trigonal Ag<sub>2</sub>BaMgO<sub>8</sub>V<sub>2</sub> (P-3, no. 147) by DFT (PBEsol) -> lowest optical phonon at the zone centre (negative if imaginary) 31.82 cm⁻¹, mean electronic relative permittivity 4.759, long-wavelength refractive index (mean over directions) 2.182, birefringence (extraordinary less ordinary index) -0.005
orthorhombic As<sub>3</sub>LiSi<sub>2</sub> (Imm2, no. 44), on the lattice of LiSi2P3 by r2SCAN meta-GGA -> lowest optical phonon at the zone centre (negative if imaginary) 38.63 cm⁻¹
SbInTe2 (R-3m) by PET-OMAD-S (machine-learned potential) -> lowest optical phonon at the zone centre (negative if imaginary) 63.72 cm⁻¹
famatinite (Cu<sub>3</sub>S<sub>4</sub>Sb) by DFT (PBEsol) -> lowest optical phonon at the zone centre (negative if imaginary) 75.32 cm⁻¹, mean lattice thermal conductivity at 300 K 7.527 W/(m K), lattice thermal conductivity across the c axis at 300 K 8.000 W/(m K), lattice thermal conductivity along the c axis at 300 K 6.581 W/(m K), mean lattice thermal conductivity at 300 K with a single isotope of each element 7.605 W/(m K); vs expt.: thermal conductivity = 3.4 W/(m K) (polycrystal, 98% dense, 300 K, laser flash), thermal conductivity = 2.7 W/(m K) (famatinite, 300 K)
In2Al3N5 (R3m) by r2SCAN meta-GGA -> lowest optical phonon at the zone centre (negative if imaginary) 63.53 cm⁻¹, mean lattice thermal conductivity at 300 K 72.35 W/(m K), lattice thermal conductivity across the c axis at 300 K 90.67 W/(m K), mean lattice thermal conductivity at 300 K with a single isotope of each element 72.91 W/(m K)
trigonal Al<sub>2</sub>Ga<sub>2</sub>N<sub>3</sub>P (P3m1, no. 156), +1.6% biaxial strain in the (0001) plane by PET-OMat-S (machine-learned potential) -> lowest optical phonon at the zone centre (negative if imaginary) 78.42 cm⁻¹
orthorhombic Pb<sub>3</sub>S<sub>2</sub>Se<sub>2</sub>Sn (Cmmm, no. 65) by DFT (PBEsol) -> lowest optical phonon at the zone centre (negative if imaginary) -66.27 cm⁻¹
Ba2Sn (I4/mmm) by HSE06 hybrid DFT (remark: doubtful: it relaxed to a cell whose proportions differ from the given one's by over 8%) -> lowest optical phonon at the zone centre (negative if imaginary) 56.19 cm⁻¹
chalcopyrite AgInSe<sub>2</sub> (I-42d, no. 122), -4.5% uniaxial strain along [110], other dimensions held by HSE06 hybrid DFT -> lowest optical phonon at the zone centre (negative if imaginary) 22.01 cm⁻¹
CaAuSb (P63mc) by DFT-LDA -> lowest optical phonon at the zone centre (negative if imaginary) 57.30 cm⁻¹
tetragonal MnNaSe<sub>2</sub> (I-4m2, no. 119) by MACE-MPA-0 (machine-learned potential) -> lowest optical phonon at the zone centre (negative if imaginary) 52.51 cm⁻¹
tetragonal BLaRh<sub>2</sub>Zn<sub>2</sub> (P4/mmm, no. 123) by DFT (PBEsol) -> lowest optical phonon at the zone centre (negative if imaginary) 61.43 cm⁻¹, resistivity from phonons at 300 K (in the basal plane) 23.43 μΩ cm, resistivity from phonons at 300 K (along c) 15.92 μΩ cm, electron-phonon coupling constant λ 0.170, electrons' mean free path at 300 K 13.00 nm
Sc4SiSe3 (I4/mmm), -2% uniaxial strain along [100] by r2SCAN meta-GGA -> lowest optical phonon at the zone centre (negative if imaginary) 100.5 cm⁻¹
orthorhombic CN<sub>2</sub>NbW<sub>2</sub> (Amm2, no. 38) by PET-OMAD-S (machine-learned potential) -> lowest optical phonon at the zone centre (negative if imaginary) 124.9 cm⁻¹
CdPdAu6 (I4/mmm) by PET-OMat-S (machine-learned potential) -> lowest optical phonon at the zone centre (negative if imaginary) 47.15 cm⁻¹
cubic InLaSnY (F-43m, no. 216) by r2SCAN meta-GGA -> lowest optical phonon at the zone centre (negative if imaginary) 103.7 cm⁻¹
monoclinic C<sub>2</sub>Nb<sub>2</sub>TaV (Cm, no. 8) by PET-OMat-S (machine-learned potential) -> lowest optical phonon at the zone centre (negative if imaginary) 137.3 cm⁻¹
trigonal Al<sub>2</sub>Mg<sub>2</sub>S<sub>2</sub>Se<sub>3</sub> (P-3m1, no. 164) by r2SCAN+D3(BJ) -> lowest optical phonon at the zone centre (negative if imaginary) 39.92 cm⁻¹
BaCu2InSn (I-4m2) by DFT (PBEsol) -> lowest optical phonon at the zone centre (negative if imaginary) 84.08 cm⁻¹, resistivity from phonons at 300 K (in the basal plane) 17.32 μΩ cm, resistivity from phonons at 300 K (along c) 39.09 μΩ cm, electron-phonon coupling constant λ 0.467, electrons' mean free path at 300 K 6.701 nm
trigonal As<sub>2</sub>Li<sub>3</sub>Sc (P-3m1, no. 164), on the lattice of Li3GdAs2 by r2SCAN meta-GGA -> lowest optical phonon at the zone centre (negative if imaginary) 95.95 cm⁻¹
rhombohedral BiKSTe (R3m, no. 160) by r2SCAN meta-GGA -> lowest optical phonon at the zone centre (negative if imaginary) 58.78 cm⁻¹
orthorhombic AgIn<sub>2</sub>Ir (Pmmm, no. 47) by DFT (PBEsol) -> lowest optical phonon at the zone centre (negative if imaginary) 63.25 cm⁻¹
monoclinic MgPb<sub>2</sub>SnTe<sub>4</sub> (C2/m, no. 12), at 3 GPa by MACE-MPA-0 (machine-learned potential) -> lowest optical phonon at the zone centre (negative if imaginary) 44.18 cm⁻¹
orthorhombic Ba<sub>2</sub>O<sub>4</sub>Sn (Pbam, no. 55) by r2SCAN meta-GGA -> lowest optical phonon at the zone centre (negative if imaginary) 66.40 cm⁻¹, mean lattice thermal conductivity at 300 K 5.218 W/(m K), mean lattice thermal conductivity at 300 K with a single isotope of each element 5.238 W/(m K)
In2GaAlP4 (#156) by GFN1-xTB (tight binding) -> lowest optical phonon at the zone centre (negative if imaginary) 40.87 cm⁻¹
monoclinic Hg<sub>3</sub>I<sub>3</sub>N (Pm, no. 6) by r2SCAN meta-GGA -> lowest optical phonon at the zone centre (negative if imaginary) 14.91 cm⁻¹
LaFI2 (P63/mmc) by PBEsol+D3 -> lowest optical phonon at the zone centre (negative if imaginary) 22.80 cm⁻¹
Ta2WMoN4 (Amm2) by PET-OMat-S (machine-learned potential) -> lowest optical phonon at the zone centre (negative if imaginary) 145.0 cm⁻¹
orthorhombic GeLaNO<sub>2</sub> (Imma, no. 74) by r2SCAN meta-GGA -> lowest optical phonon at the zone centre (negative if imaginary) 66.47 cm⁻¹
rock-salt SrO (Fm-3m), +2.4% shear strain between [001] and [110] by rigid-ion Morse (force field) -> lowest optical phonon at the zone centre (negative if imaginary) 293.8 cm⁻¹
rhombohedral AlGa<sub>3</sub>P<sub>2</sub>Sb<sub>2</sub> (R3m, no. 160), +2.4% uniaxial strain along [11-20] by PET-OMAD-S (machine-learned potential) -> lowest optical phonon at the zone centre (negative if imaginary) 37.81 cm⁻¹
rhombohedral AlSe (R-3m, no. 166) by PET-OMAD-S+D3(BJ) (machine-learned potential) -> lowest optical phonon at the zone centre (negative if imaginary) 35.40 cm⁻¹